* dicalcium cuprate (Ca2CuO3) (Immm): r2SCAN (remark: without LO-TO splitting) maximum zone-center phonon frequency (no LO-TO splitting) 659 cm⁻¹; vs experimental value: highest zone-centre phonon = 670 cm⁻¹ (powder, FTIR transmission)
* InGa3AlN5 (R3m), +1.6% biaxial strain in the (0001) plane, other dimensions held: PBEsol theoretical electronic band gap 0.72 eV
* W3Se2Te4 (P3m1): rVV10 (remark: without LO-TO splitting) maximum zone-center phonon frequency (no LO-TO splitting) 272 cm⁻¹
* ordered Rb0.6K0.4I (Immm): r2SCAN+D3(BJ)-ATM ΔE_f -1.85 eV atom⁻¹